First-principles data

HISS run on H interstitial close to the Si(001)/Al2O3 interface, 3.7 Å deep in the Si from interface 1, upper Si(001) surface facing Al2O3, bonds to 2 Si at charge +1 vs. 1 Si at charge -1 (remark: one site in one model; its depth differs with its charge; the same calculation in HSE06 missed its lab check) finished: effective correlation energy U (charge 0) = 0.12 eV
r²SCAN ΔSCF on r²SCAN+rVV10 geometries run on α-Al2O3(0001) after hydroxylation, with 5.1 OH/nm² in terminal and 5.1 OH/nm² in bridging positions, O atom (bonded to H and C, and to Al of the surface; donating an H bond to O) of intact adsorbed EtOH, surface concentration Γ = 0.73 nm⁻² (remark: a bond of the surface opens) finished: core-level O 1s binding energy (from the vacuum level of the adsorbate-free surface, calibrated to one measured line) = 539.95 eV, core-level O 1s binding-energy shift (relative to the substrate's own line) = 3.43 eV, initial-state part of the O 1s shift (relative to the substrate's own line) = 2.66 eV, final-state (screening) part of the O 1s shift (relative to the substrate's own line) = 0.77 eV
DD-PBE0 on r²SCAN+rVV10 geometries run on rocksalt BaO with 2 Ba replaced by Mg in a supercell of 16 formula units, one quasirandom arrangement, vanishing stress tensor, sp. gr. Cm (remark: not checked against measurements) finished: theoretical band gap = 4.43 eV
rev-vdW-DF2 run on C2H2 adsorbate on the CoAl(110) slab with mixed Al–Co termination and a pre-existing adlayer of 4.4 CO units per nm², surface cell area 0.91 nm² finished: net Bader charge on the adsorbate = -1.27 e, work function change on adsorption = -0.34 eV, highest harmonic wavenumber of the adsorbate = 2993 cm-1
PBEsol run on HfO2(-111) (monoclinic, hydroxylated, terminal OH 2.3/nm², bridging OH 2.3/nm²), band of the O-H stretch of hydrogen-bonded OH bonded to two Hf (the lower in wavenumber of 2 such; one mode per cell) at the reacting site after the step O-H* + MoOCl4 → O-MoOCl3* + HCl, cell area 1.3 nm² (remark: such values missed their lab check in r2SCAN+rVV10; other bonds also changed, which the equation doesn't show; the product may have lower forms) finished: harmonic wavenumber = 3114 cm-1
r²SCAN+rVV10 run on m-WO3(001) (clean), reaction N2H4 → NHNH2* + H* (dissociative adsorption), 1.08 nm² surface cell (remark: charge probably enters the slab's conduction band, so it's sensitive to the k-mesh and method) finished: Bader charge of the reacting W atom at the transition state = 3.09 e, Bader charge of the reacting O atom at the transition state = -1.04 e, Bader charge of the reacting N atom at the transition state = -0.60 e, Bader charge of the reacting H atom at the transition state = 0.61 e
RPBE on r²SCAN geometries run on Ni2Si [Pnma], Ti migration by the vacancy mechanism, on Ni's site, paired with a vacancy of Ni, axes b < a < c (remark: the same calculation in r2SCAN missed its lab check) finished: activation energy of diffusion at a fixed vacancy concentration = 1.29 eV
dielectric-dependent range-separated hybrid r²SCAN run on Si on Sn's site in free-standing monolayer SnO (remark: the defect holds the carrier little better than the perfect sheet does; the same atoms are lower as another defect; an unsure charge correction; such values missed their lab check) finished: transition level above valence band (-1/-2) = 4.66 eV, transition level below conduction band (-1/-2) = 0.96 eV, transition level relative to the vacuum level (-1/-2) = -2.39 eV
r²SCAN on HSE06 geometries run on c-elemental silicon, Sn–Au complex (Sn_Si–Au_Si), charge 0, spin 1/2, about Cs symmetry, nucleus: Si with 4 Si at 2.35 to 2.37 Å, 2.36 Å from the atom with the most spin, mean of 2 alike (remark: the isotropic part lacks core polarization) finished: isotropic ²⁹Si hyperfine coupling a = -15.8 MHz, axial ²⁹Si hyperfine coupling b (A∥ = a + 2b) = -3.71 MHz
r²SCAN on r²SCAN+rVV10 geometries run on CH2-bridged OSG (SiCOH) with CH2 at 25% of the bridging sites (modeled as Si32C16O48H32), reaction Si-C + HBr → Si-Br + H-C of one molecule with one Si-C bond, lowest identified by screening such bonds (remark: the same calculation in r2SCAN+rVV10 missed its lab check on reaction energies; the glass is a bond-switching model) finished: reaction energy (from the free gas and the empty glass, negative if favourable) = -0.87 eV
r2SCAN run on amorphous 2:3:1 indium-gallium-zinc oxide, O atom (bonded to 2 In and 1 Ga; 2.82 Å from the defect) at interstitial H (charge -1; as a hydroxyl; nearest metals Ga at 2.3 Å, In at 2.8 Å, In at 2.8 Å, In at 2.9 Å and Ga at 2.9 Å) (remark: such values missed their lab check; a learned potential made the glass; metals trap two of the electrons, and in HSE06 such forms are almost never as stable as charge +1; includes a lasting rearrangement of the glass) finished: quadrupole coupling C_Q of ¹⁷O = 4.13 MHz, field-gradient asymmetry η = 0.66
ωB97M-V/SMD//B3LYP-D4 run on second intermediate in the aqueous cleavage of the Si-O bond of SiH(SiH3)2-OH (a cluster model of silicon) by water, 3 further explicit waters, in pure water, associative path; at this point: adduct finished: Si-O Wiberg bond order (bond to the leaving group) = 0.49, intrinsic atomic orbital charge on the central Si = 0.78 e, intrinsic atomic orbital charge on the leaving O = -0.70 e
rev-vdW-DF2 run on splitting of surface-bound CH3CH(CH3)NCH2 into surface-bound CH3CH(CH3)NCH and one hydrogen adatom on the nickel/silicon-terminated (010) face of NiSi (b the shortest axis, c the longest) finished: C-H distance in the transition state (breaking bond) = 1.59 Å, magnitude of the transition state's imaginary frequency (rigid slab) = 968 cm-1, net Bader charge on the adsorbate in the transition state = -1.23 e, zero-point correction to the forward barrier = -0.20 eV
PBEsol run on 6-atom iron cluster supported on bare β-Si3N4(0001), most stable cluster geometry obtained, surface reaction not included (remark: the same calculation in r2SCAN+rVV10 missed its lab check; its magnetic state differs between methods; the surface is metastable, as it has a lower form; the flat form isn't level) finished: binding energy per atom against isolated adatoms (positive if bound) = -0.21 eV, energy per atom relative to the bulk metal = 0.73 eV, binding energy per atom against free atoms (positive if bound) = 4.93 eV, energy to split into adsorbed clusters of 4 and 2 atoms = -1.16 eV, energy to split into adsorbed clusters of 3 and 3 atoms = -1.49 eV
harmonic transition-state theory on r²SCAN+rVV10//rev-vdW-DF2 run on Ta(CH3O)4(NH3)* → Ta(CH3OH)(CH3O)3(NH2)* on the N-terminated ε-TaN(10-11) surface (remark: the same calculation in rev-vdW-DF2 missed its lab check on barriers) finished: log10 of the forward rate constant in s⁻¹ (200 °C) = 2.9, log10 of the forward rate constant in s⁻¹ (300 °C) = 4.7, log10 of the forward rate constant in s⁻¹ (400 °C) = 6.0, log10 of the backward rate constant in s⁻¹ (300 °C) = 8.2
PBEsol ΔSCF on r²SCAN geometries run on hexagonal gallium mononitride, In–B complex (In_Ga–B_Ga), charge 0, atom: B with 4 N at 1.62 to 1.69 Å, part of the defect (remark: such values missed their lab check, which had only other elements) finished: core-level B 1s binding-energy shift (relative to B on Ga's site at charge 0) = -0.05 eV
PBE0-D3(BJ) on r²SCAN+rVV10 geometries run on amorphous La2Si2O7 network, reaction Si-O + CH3OH → Si-OCH3 + H-O of one molecule with one Si-O bond, one representative site, d(Si–O) = 1.66 Å, ∠Si–O–Si = 118°, attacked Si bound to 4 O, leaving O to 2 Si (remark: barely checked against measurements; a learned potential made the glass; other bonds change too; probably about 0.2 eV too low, to judge by coupled cluster on molecules; the search is unsure in glasses with a metal) finished: transition-state energy (relative to the free gas and the empty glass) = 2.46 eV
r²SCAN+rVV10 run on uncovered (110) face of tungsten, C atom (bonded to H, 2 C and Ru; one of 4 alike) of intact adsorbed RuCp2, surface concentration Γ = 0.88 nm⁻² (remark: partly dissociated, with a bond stretched by over 18%) finished: bond length C-H = 1.08 Å, shortest bond length C-C = 1.41 Å, longest bond length C-C = 1.43 Å, bond length C-Ru = 2.34 Å, height above the adsorbate-free surface's top heavy atom = 3.5 Å
rev-vdW-DF2 run on bare Cu(110), ordered monolayer of the thiol C8H18S (R-SH → RS* + ½ H2, R = octyl), 5.58 molecules per nm², 1 per cell (remark: this kind of calculation missed its lab check; without the metal adatoms that real thiolates bind; such changes were mostly too negative; a thicker slab binds a little more weakly) finished: change in work function on coating = -0.71 eV
ωB97X-D3(BJ) run on gas-phase reaction MoO2(acac)2 + cyclo[NHSiH2NHSiH2] → MoO2(NHSiH2NHSiH2OC(CH3)(CHC(O)(CH3)))(acac), second reactant: a molecular model of a silazane ring of two Si; surface modeled: silicon nitride; acac: acetylacetonate (remark: a structure keeps a stray imaginary mode) finished: Si-N distance (reacting bond in the second reactant) = 1.73 Å, Si-N Mayer bond order (reacting bond in the second reactant) = 1.05, Hirshfeld charge on the Si at the reaction site in the second reactant = 0.42 e
r2SCAN run on alpha-quartz silicon(IV) oxide [P3221], N–Hf complex (N_O–Hf_Si), most stable configuration of each charge state (remark: the supercell may bias an open shell's anisotropy; depends on the cell's size; not checked against measurements) finished: lowest principal value of the elastic dipole (positive if it expands the crystal) (charge +2, Fermi level at the valence band top) = -19.1 eV, middle principal value of the elastic dipole (positive if it expands the crystal) (charge +2, Fermi level at the valence band top) = 4.5 eV, highest principal value of the elastic dipole (positive if it expands the crystal) (charge +2, Fermi level at the valence band top) = 15.0 eV
HSE06 ΔSCF on r²SCAN+rVV10 geometries run on fluorinated wurtzite ZnO(10-10), with 11.9 F per nm², surface Zn atom (bonded to H, 2 F and 2 O; 0.9 Å below the adsorbate-free surface's top heavy atom) beside reacted B2H6 (rearranged), coverage 0.75 per nm² (remark: its lab check passed, but had no case like this; the surface is metastable, as it has a lower form; other products may be lower) finished: core-level Zn 2p3/2 binding-energy shift (relative to the substrate's own line) = 0.65 eV
r²SCAN ΔSCF run on cubic yttrium(III) oxide [Ia-3], vacancy–Al complex (V_O–Al_Y), charge -2, on the Y site with 6 O at 2.25 to 2.33 Å, atom: O with 1 Al at 1.83 Å and 3 Y at 2.28 to 2.39 Å, 1.8 Å from the defect (remark: such values missed their lab check) finished: core-level O 1s binding-energy shift (relative to the perfect crystal) = -0.32 eV, initial-state part of the O 1s shift (relative to the perfect crystal) = -0.29 eV, final-state (screening) part of the O 1s shift (relative to the perfect crystal) = -0.03 eV
HSE06 on r²SCAN geometries run on non-crystalline In-Zn oxide of metal composition In:Zn = 1:2, Zn atom (bonded to 5 O; 3.60 Å from the defect) at interstitial H (charge -1; as H on metal; nearest metals Zn at 1.6 Å, In at 2.2 Å, Zn at 2.4 Å, Zn at 3.1 Å and In at 3.3 Å) (remark: such values missed their lab check; a learned potential made the glass; usually not the lowest form at this charge) finished: quadrupole coupling C_Q of ⁶⁷Zn = 12.6 MHz
RPBE run on Rh2Si [Pnma], Co2Si-type structure, axes b < a < c finished: lattice constant a = 5.531 Å, lattice constant b = 3.975 Å, lattice constant c = 7.447 Å; vs observed: a = 5.41, b = 3.93, c = 7.38 Å (X-ray diffraction, on the paper's own axes)
vdW-DF2 run on HBr/Au(111), clean surface, molecularly adsorbed at 0.86 per nm² (remark: the same calculation in r2SCAN+rVV10 missed its lab check; the real surface's reconstruction is left out) finished: adsorption energy (negative if bound) = -0.21 eV
r²SCAN on HSE06 geometries run on cubic boron nitride [F-43m], vacancy–O complex (V_B–O_N), charge 0, spin 1, about C3v symmetry, nucleus: B with 4 N at 1.51 to 1.58 Å, 1.51 Å from the atom with the most spin, mean of 3 alike (remark: in a test radical the isotropic part was over 25% off the all-electron value) finished: isotropic ¹¹B hyperfine coupling a = -9.63 MHz, axial ¹¹B hyperfine coupling b (A∥ = a + 2b) = 1.08 MHz
transition-state theory on PBEsol with r²SCAN+rVV10's prefactor run on isolated Ge adatom on fully H-terminated diamond(111), one H per top C atom (remark: the same calculation in r2SCAN+rVV10 missed its lab check on barriers; only a scale, as the barrier is under 3 kT) finished: rate per path of hopping in the easiest direction (25 °C) = 2.1e+11 s⁻¹, rate per path of hopping in the easiest direction (100 °C) = 3e+11 s⁻¹, rate per path of hopping in the easiest direction (250 °C) = 4.5e+11 s⁻¹, rate per path of hopping in the easiest direction (400 °C) = 5.6e+11 s⁻¹
HSE06 on r²SCAN geometries run on amorphous 10:1:1 indium-gallium-zinc oxide, O atom (bonded to 3 In and 1 Ga; to 2 In and 1 Ga without the defect; 2.65 Å from the defect) at interstitial H (charge -1; as H on metal; nearest metals In at 1.9 Å, In at 2.2 Å, Ga at 2.9 Å, Zn at 2.9 Å and In at 3.1 Å) (remark: such values missed their lab check; a learned potential made the glass; usually not the lowest form at this charge) finished: quadrupole coupling C_Q of ¹⁷O = 2.77 MHz
ωB97M-V/SMD//B3LYP-D4 with no outer waters run on the aqueous conversion of [Ga(C7H4O3)(H2O)4]⁺ (octahedral, singlet, ligand bound by 1 carboxyl O and 1 phenolic O) to [Ga(C7H5O3)(OH)(H2O)4]⁺ (octahedral, singlet, ligand bound by 1 carboxyl O, protonated at phenolic O), balanced by liquid water; ligand, in any protonation state: salicylate (remark: not checked against measurements) finished: standard Gibbs energy change at 25 °C = 22.0 kJ/mol
r2SCAN run on amorphous 1:1:4 indium-gallium-zinc oxide, Zn atom (bonded to 4 O; 3.84 Å from the defect) at interstitial H (charge +1; as a hydroxyl; nearest metals Zn at 2.4 Å, Zn at 2.4 Å, Zn at 2.5 Å, Zn at 2.7 Å and In at 2.7 Å) (remark: not checked against measurements; a learned potential made the glass; without the cell's charged background, about 0.2 eV higher per unit of positive charge; with the core hole its sign may differ) finished: initial-state Zn 1s binding-energy shift (relative to its element's mean in the defect-free film) = 0.12 eV, initial-state Zn 1s binding-energy shift (relative to the same atom without the defect) = 0.20 eV
rev-vdW-DF2 on r²SCAN+rVV10 geometries run on amorphous Ta2O5 network, reaction Ta-O + HCl → Ta-Cl + H-O of one molecule with one Ta-O bond, attack on the Ta of an TaO5 unit at one 1.89 Å bond chosen for a low saddle point, leaving O shared by 2 Ta with a bridging angle of 160° (remark: not checked against measurements; a learned potential made the glass; the search is unsure in glasses with a metal) finished: energy of the molecule beside the bond before it reacts (relative to the free gas and the empty glass) = 0.19 eV